Simulation summary

compound	space group	system	experimental value	functional	remark	result
strontium germanate (SrGeO3)	No. 221	-	SrGeO3 (C2/c): volume = 15.91 Å³/atom (293 K, diffraction)	GAM	-	cell volume per atom 11.7 Å³/atom
CaSnSe2	P4/mmm	-	-	SCAN	-	cell volume per atom 26.6 Å³/atom
Zn3CdSSeTe2	Cm	-	-	DFT-PBEsol	-	cell volume per atom 25.5 Å³/atom
HgAl4Sb4S	R3m	-	-	DFT-PBEsol	-	wavenumber of the lowest-lying optical phonon at the Brillouin zone centre (negative if imaginary) 22.84 cm⁻¹
Ti4PtLi	P4/mmm	-2.4% biaxial strain in the (110) plane	-	DFT-r2SCAN	-	unit-cell parameter a 3.046 Å; cell parameter along the c axis 10.50 Å; mass density 6.713 g/cc; average nearest-neighbor distance 2.716 Å; shortest bond length from Ti to its first coordination sphere 2.673 Å; largest Ti–ligand distance in the first coordination shell 3.368 Å
TaMn4Ru	F-43m	+1% biaxial strain in the (111) plane	-	DFT-PBEsol	-	wavenumber of the lowest-lying optical phonon at the Brillouin zone centre (negative if imaginary) 102.9 cm⁻¹
CaTeO4	P2/c	-	-	DD-PBE0+SOC	-	theoretical lowest direct bandgap 4.930 eV
B2PAs	No. 115	at a pressure of 16 GPa	-	DFT-r2SCAN	-	cell volume per atom 11.6 Å³/atom
zinc germanate (Zn2GeO4)	No. 121	-	Zn2GeO4 (R-3): band gap = 4.4 eV (powder, diffuse reflectance)	HSEsol	-	theoretical VBM–CBM gap 3.82 eV
Y2NiZnSi2	Pmm2	at 10 GPa	-	DFT-PBEsol	doubtful: it relaxed to a cell whose proportions differ from the given one's by over 8%	cell volume per atom 16.4 Å³/atom
CdPbSnO2Cl2	No. 8	-	-	DFT (LDA)	-	harmonic mean of the directional hole effective masses 1.356 m_0; max. Γ phonon freq. (computed cell) 462.0 cm⁻¹
In6GaAlAs8	R3m	-	-	DFT-r2SCAN	-	mass density 5.315 g/cc; average nearest-neighbor distance 2.569 Å; unit-cell parameter a 4.242 Å; cell parameter along the c axis 83.29 Å; average of the 4 shortest interatomic distances from the As site 2.600 Å